Within r2SCAN+rVV10, BiBr₆CuRb₂ (Fm3̄m) is found to have a mean Bader basin volume (Rb) of 31.1 Å³, a mean Bader basin volume (Bi) of 21.8 Å³, a mean Bader basin volume (Cu) of 12.3 Å³ and a mean Bader basin volume (Br) of 37.6 Å³.
Within r2SCAN shifted to the HSE06 gap, Ac₃NpO₇ (Cmcm) is found to have a refractive index at long wavelengths of 1.96, an electronic permittivity of 3.83, a refractive index at 589 nm of 1.99, a birefringence at long wavelengths of 0.044, a birefringence at 589 nm of 0.039 and a Abbe number of 38.
Within r2SCAN+rVV10, Rb₂SSe₂Ti (P1̄) is found to have a distance to the next valence band of 0.03 eV.
CsIn2I3 (C2/c) was studied in r2SCAN+rVV10, where its field gradient Vzz (Cs) equals 4.29 ×10²¹ V/m², its field gradient's asymmetry (Cs) equals 0.84, its quadrupole coupling size (Cs) equals 0.356 MHz, its highest NQR line (Cs) equals 0.070 MHz, its field gradient Vzz (In) equals 1.55 ×10²¹ V/m² and its field gradient's asymmetry (In) equals 0.15.
SSe₃U₂ (C2/m) was studied in DFT-HSE06, where its calculated band gap equals 1.82 eV.
Within DFT-r2SCAN, Mg₃Sb (I4/mmm) is found to have a nearest neighbours (Mg–Mg) of 3.04 Å and a nearest neighbours (Mg–Sb) of 3.05 Å.
Within r2SCAN+rVV10, Ag₂GeMgSe₄ (I4̄) is found to have a distance to the next valence band of 0.13 eV.
Within r2SCAN shifted to the HSE06 gap, HgO₅TlV (C2/c) is found to have a refractive index at long wavelengths of 2.18, an electronic permittivity of 4.74, a refractive index at 589 nm of 2.28, a birefringence at long wavelengths of 0.217, a birefringence at 589 nm of 0.237 and an onset of direct absorption at 1 per μm of 2.92 eV.
Within r2SCAN+U shifted to the HSE06 gap, nickel oxalate (P2₁/c) is found to have a refractive index at long wavelengths of 1.80, an electronic permittivity of 3.24, a refractive index at 589 nm of 1.83, a birefringence at long wavelengths of 0.309, a birefringence at 589 nm of 0.328 and a Abbe number of 37.
Within r2SCAN+U+rVV10, chromium(III) oxychloride (Pmmn) is found to have a volume of 15.8 Å³ per atom.
Ca₂F₆Mn (P4₂/mnm) was studied in r2SCAN+U, where its effective density of valence states at 300 K equals 1.1e+21 per cm³, its distance to the next valence band of its spin equals 0.00 eV and its distance to the valence top of the other spin equals 2.87 eV.
Within r2SCAN+rVV10, Ag₃CsTb₂Te₅ (Cmcm) is found to have a volume of 30.9 Å³ per atom. When it is measured, the volume is 31.14 Å³/atom (293 K, diffraction).